Simulation summary

Co3Ni intermetallic in Pm-3m, No. 221, at 3 GPa
functional: PET-OMat-S (machine-learned potential)
mean atomic volume: 10.6 Å³ per atom

strontium rhodium arsenide SrRh2As2 in I4/mmm, No. 139
functional: r²SCAN
C33: 95.16 GPa
C44: 22.58 GPa
ν (Hill average): 0.325
longitudinal wave speed cL in a polycrystal: 4.215 km/s
speed of sound (shear waves, polycrystal): 2.148 km/s
Debye characteristic temperature from elastic data: 264.2 K

indium aluminum gallium phosphide In2AlGa3P6 in P1, No. 1
functional: SCAN+rVV10
remark: doubtful
CBM effective mass: 0.32 m_0

NbTaW intermetallic in Imma, No. 74
functional: GGA-PBEsol
remark: without LO-TO splitting
top zone-centre optical mode: 291 1/cm

bct indium, (100) biaxial strain, ε = -1.5%
functional: rev-vdW-DF2
mean atomic volume: 26.4 Å³ per atom
measured: unstrained In (I4/mmm): volume = 26.14 Å³/atom (diffraction)

Ta2Sn2S7Se in P3m1, -0.75% uniaxial strain along [11-20]
functional: MVS
electronic density of states near the Fermi level (within about 0.4 eV): 0.281 states/eV per atom

In2Ga4PAs5 in Pmm2, No. 25
functional: SevenNet-l3i5+D3(BJ) (machine-learned potential)
remark: without LO-TO splitting
top zone-centre optical mode: 347 1/cm

hafnium palladium silicide Hf2PdSi2 in Immm, No. 71, at 4.5 GPa
functional: PET-OMat-S (machine-learned potential)
mean atomic volume: 16.2 Å³ per atom

Hf2O in Pnnm
functional: SevenNet-0 (machine-learned potential)
mean atomic volume: 15.6 Å³ per atom

silver scandium aluminum selenide AgSc4AlSe8 in P-42m, No. 111
functional: GGA-PBEsol
hole eff. mass (directional harmonic avg.): 0.985 m_0

IrRhZnAl intermetallic in F-43m, No. 216, (110) biaxial strain, ε = -1.6%
functional: GGA-PBEsol
mean atomic volume: 13.0 Å³ per atom

cesium lithium antimonide Cs2LiSb in F-43m, No. 216
functional: MACE-MPA-0+D3(BJ) (machine-learned potential)
formation energy: -0.28 eV/atom

infinite-layer SrCuO2, +2.4% [110] uniaxial strain
functional: HISS
electronic density of states near the Fermi level (within about 0.2 eV): 0.138 states/eV per atom

gallium monoiodide (GaI) in C2/m, No. 12
functional: rVV10
ρ: 4.295 g cm⁻³
mean nearest-neighbour distance: 2.657 angstrom
a-axis lattice constant: 9.065 angstrom
cell length b: 4.693 angstrom
c: 7.654 angstrom
conventional unit cell angle β: 111.0 degrees

strontium palladium fluoride SrPdF6 in Fm-3m, No. 225, +3% equibiaxial strain in (001), other strain components zero
functional: GGA-PBEsol
theoretical Eg (direct): 2.029 eV

GaGeO3 in P-31m
functional: HSE06
theoretical energy gap: 3.95 eV